DFT results

AgNi4In in P-6m2 by GGA-PBEsol -> theoretical band gap 0.00 eV
NbTi5C2N2 in C2 by r²SCAN -> theoretical band gap 0.00 eV
NbTaY2O8 in C2, (001) plane strained biaxially by +2% by PW91 -> theoretical band gap 3.69 eV
Ti3SrBa2O9 in P3m1 by RPBE -> theoretical band gap 2.65 eV
ordered Mg0.25Zn0.75O in Pm, (010) plane strained biaxially by +1.5% by PBE0@PBE -> theoretical band gap 3.59 eV [expt.: Mg0.25Zn0.75O (alloy, wurtzite, P63mc): band gap 3.8 eV (film, 300 K, optical absorption)]
cubic AlN in F-43m, uniaxial ε_[111] = +1.5%, ε⊥ = 0 by GGA-PBEsol -> theoretical band gap 3.13 eV [expt.: unstrained AlN (zinc blende, F-43m): band gap 5.34 eV (indirect)]
InScYN3 in P3m1, -2% uniaxial deformation along [0001] by LDA -> theoretical band gap 1.10 eV
Al2GaLuO6 in R3 by GGA-PBEsol -> theoretical band gap 3.71 eV
zinc-blende CdS in F-43m, shear strain of +1.5% between the [001] and [110] directions by GLLB-SC -> theoretical band gap 2.32 eV [expt.: unstrained CdS (sphalerite, F-43m): band gap 2.42 eV (298 K)]
ScInAsI in P-6m2, under 3 GPa by GGA-PBE -> theoretical band gap 0.00 eV
As2Se3 in C2/m, +2% uniaxial strain along [001], other dimensions held by HSE06@PBE (remark: doubtful: the k-points may have missed a band edge, or a crossing of bands) -> theoretical band gap 1.02 eV [expt.: unstrained As2Se3 (amorphous): optical gap 1.8 eV (approximate)]
ZnCd2MgS4 in Pm, (001) plane strained biaxially by +2.4% by HSE06@PBE -> theoretical band gap 2.53 eV
ordered NbAs0.375P0.625 in Cm by GGA-PBEsol -> theoretical band gap 0.00 eV
CuAlNCl in R3m by MS2 -> theoretical band gap 0.00 eV
Al5GaN6 in P31m, (11-20) plane strained biaxially by -1% by HSE06@PBE -> theoretical band gap 5.04 eV
ordered Si0.5Ge0.5 in Cm by LAK -> theoretical band gap 1.01 eV [expt.: Si0.5Ge0.5 (alloy, amorphous): optical gap 1.45 eV (film, hydrogenated a-Si,Ge:H, about 50 at.% Ge, glow discharge, Tauc plot)]